ZrPtGe (F-43m) | PBEsol | softest optical mode frequency at q = 0 (negative if unstable): 177.8 1/cm | average high-frequency dielectric constant: 17.23 | mean κ_lat (T = 300 K): 15.30 W m-1 K-1 | κl,avg (300 K, no isotope scattering): 15.96 W m-1 K-1 | mean long-wavelength refractive index: 4.151 | linear birefringence (e-ray index minus o-ray index): 0.000
B₃N₂P (I-4m2) | PBEsol | formation energy: -0.62 eV/atom
HfSiC₂ (P3m1) | LDA | hole effective mass mh* harmonically averaged over directions: 0.900 m_0
rock-salt CaS (Fm-3m) | HSE06@PBE | calculated Eg^dir: 4.412 eV [measured: smallest direct gap = 5.34 eV]
AgInSe₂ (R-3m) | PET-OMAD-S (machine-learned potential) | Hill shear modulus: 24.09 GPa | polycrystalline Young's modulus (Hill): 64.73 GPa | elastic constant C11: 105.2 GPa | elastic constant C12: 50.29 GPa | elastic constant C13: 54.99 GPa | elastic constant C33: 89.99 GPa
TiNbMoAl (F-43m), constrained to the TiNbMoRu lattice | PBE | average Fermi velocity: 2.283 10⁵ m/s
AlN, -2.25% equibiaxial strain in (0001) | HSE06@PBE | calculated Eg^dir: 5.945 eV [measured: unstrained AlN (P63mc): band gap = 5.9 eV]
hcp Cd | PBEsol | density of electronic states g(E) within roughly 0.2 eV on either side of the Fermi level: 0.280 states/eV per atom